{"formula": "LiScI4", "sg": "C2/m", "case": "Te(I) (next to 1 Li and 2 Sc), 1 in 24", "xc": "r2SCAN+D3(BJ)", "cell length a [angstrom]": 15.39, "b-axis length [angstrom]": 4.156, "c [angstrom]": 7.232, "average distance from the dopant site to its 3 nearest neighbors [angstrom]": 3.013, "atomic volume change ΔΩ/Ω_0 [%]": -0.031}
{"formula": "rock-salt niobium monocarbide", "sg": "Fm-3m", "case": "Cd(Nb), 1 in 16", "xc": "r2SCAN meta-GGA", "cell length a [angstrom]": 4.501, "average distance from the dopant site to its 6 nearest neighbors [angstrom]": 2.335, "atomic volume change ΔΩ/Ω_0 [%]": 1.339}
{"formula": "K2Li4AsSb", "sg": "Pmm2", "case": "Cs(K) (site 2 of 2), 1 in 8", "xc": "r2SCAN meta-GGA", "cell length a [angstrom]": 4.614, "b-axis length [angstrom]": 6.938, "c [angstrom]": 6.518, "average distance from the dopant site to its 12 nearest neighbors [angstrom]": 3.704, "atomic volume change ΔΩ/Ω_0 [%]": 2.478}
{"formula": "Cd4STe3", "sg": "R3m", "xc": "r2SCAN meta-GGA", "cell length a [angstrom]": 4.518, "c [angstrom]": 44.30}
{"formula": "MnAl", "sg": "P4/mmm", "case": "Pb substituting for Al, 1 in 16", "xc": "DFT (PBEsol)", "cell length a [angstrom]": 2.735, "c [angstrom]": 3.497, "average distance from the dopant site to its 12 nearest neighbors [angstrom]": 2.724, "atomic volume change ΔΩ/Ω_0 [%]": 2.710}
{"formula": "WMoS2Te2", "sg": "P2_1/m", "case": "Sb(Mo), 1 in 4", "xc": "r2SCAN+D3(BJ)", "cell length a [angstrom]": 5.997, "b-axis length [angstrom]": 3.335, "c [angstrom]": 14.38, "average distance from the dopant site to its 3 nearest neighbors [angstrom]": 2.634, "atomic volume change ΔΩ/Ω_0 [%]": 2.166}
{"formula": "wolframite-type nickel molybdate", "sg": "P2/c", "case": "Fe(Mo), 1 in 4", "xc": "r2SCAN meta-GGA", "remark": "not the ground state", "cell length a [angstrom]": 4.485, "b-axis length [angstrom]": 5.556, "c [angstrom]": 4.845, "average distance from the dopant site to its 6 nearest neighbors [angstrom]": 1.889, "atomic volume change ΔΩ/Ω_0 [%]": -4.063}
{"formula": "Ni3Au3Te8", "sg": "R-3m", "case": "Ga(Au) (4-fold site), 1 in 6", "xc": "r2SCAN meta-GGA", "cell length a [angstrom]": 7.847, "c [angstrom]": 19.84, "average distance from the dopant site to its 4 nearest neighbors [angstrom]": 2.684, "atomic volume change ΔΩ/Ω_0 [%]": 0.480}
{"formula": "Heusler MnCo2Si", "case": "In(Co), 6.25% In", "xc": "DFT (PBEsol)", "cell length a [angstrom]": 5.627, "average distance from the dopant site to its 8 nearest neighbors [angstrom]": 2.567, "atomic volume change ΔΩ/Ω_0 [%]": 3.647}
{"formula": "V2Pd3", "sg": "P21/m", "xc": "DFT (PBEsol)", "cell length a [angstrom]": 4.727, "b-axis length [angstrom]": 4.334, "c [angstrom]": 7.144, "crystallographic density D_x [g/cm3]": 10.13, "avg. NN distance r_NN [angstrom]": 2.638, "average distance from Pd to its 12 nearest neighbors [angstrom]": 2.696}
{"formula": "Zr2NiGe2", "sg": "C2/m", "case": "Fe substituting for Ni, 1 in 6", "xc": "r2SCAN meta-GGA", "cell length a [angstrom]": 9.894, "b-axis length [angstrom]": 3.954, "c [angstrom]": 9.710, "average distance from the dopant site to its 4 nearest neighbors [angstrom]": 2.401, "atomic volume change ΔΩ/Ω_0 [%]": 0.080}
{"formula": "ScB4", "sg": "P4/mbm", "case": "Nb(Sc), 1 in 8", "xc": "r2SCAN meta-GGA", "cell length a [angstrom]": 6.915, "c [angstrom]": 3.901, "average distance from the dopant site to its 18 nearest neighbors [angstrom]": 2.748, "atomic volume change ΔΩ/Ω_0 [%]": -0.612}
{"formula": "Ga8Se3S5", "sg": "P1", "case": "As(Se) (site 1 of 3), 1 in 6", "xc": "r2SCAN+D3(BJ)", "cell length a [angstrom]": 3.649, "b-axis length [angstrom]": 6.324, "c [angstrom]": 16.01, "average distance from the dopant site to its 3 nearest neighbors [angstrom]": 2.406, "atomic volume change ΔΩ/Ω_0 [%]": -0.961}
{"formula": "D011 nickel trialuminide", "case": "Fe(Al) (3-fold site), 1 in 24", "xc": "r2SCAN meta-GGA", "cell length a [angstrom]": 6.607, "b-axis length [angstrom]": 7.279, "c [angstrom]": 4.732, "average distance from the dopant site to its 3 nearest neighbors [angstrom]": 2.505, "atomic volume change ΔΩ/Ω_0 [%]": -0.659}
{"formula": "tantalum phosphide", "sg": "I4_1md", "xc": "r2SCAN meta-GGA", "cell length a [angstrom]": 3.319, "experimental value": "a = 3.318, c = 11.339 Å (295 K, powder X-ray diffraction)"}
{"formula": "Pd2Te3", "sg": "R-3m", "xc": "r2SCAN meta-GGA", "cell length a [angstrom]": 4.011, "c [angstrom]": 25.34}